Calculated properties

Calculations on trigonal ZrS₂ in No. 164 (under an applied pressure of 3 GPa) with r²SCAN+rVV10 yield a calculated bandgap energy of 0.83 eV. Measurements on ZrS2 (P-3m1) find a band gap of 1.68 eV (n-type).

Calculations on tetragonal PbSiGe₂ in No. 115 (+0.5% uniaxial strain parallel to [110]) with AM05 yield a calculated bandgap energy of 0.00 eV.

With r²SCAN+D3(BJ), we obtain for MgHgI4 in P-4m2 (-1.5% biaxial strain in the (001) plane) a calculated bandgap energy of 2.23 eV.

With WC, we obtain for cubic perovskite CsCdF3 in Pm-3m (+2% biaxial strain in the (001) plane, other dimensions held) a calculated bandgap energy of 3.10 eV.

With DFT-r2SCAN, we obtain for IrNi3Si8 in R-3m (+2.4% biaxial strain in the (0001) plane) a calculated bandgap energy of 0.00 eV.

With DFT-PBE, we obtain for trigonal Al₂GaInP₄ in No. 156 (P3m1 atomic arrangement with 10% mixed pairs) a calculated bandgap energy of 1.09 eV.

Calculations on orthorhombic TiSrO₃ in No. 38 with GW (G0W0@PBE) yield a calculated bandgap energy of 3.41 eV. Experiment gives TiSrO3 (Pm-3m) a band gap of 3.1 eV (powder, diffuse reflectance).

With PW91, we obtain for Ga2AlSb3 in P3m1 (remark: doubtful: the gap is so narrow that the bands may be crossed or inverted) a calculated bandgap energy of 0.08 eV.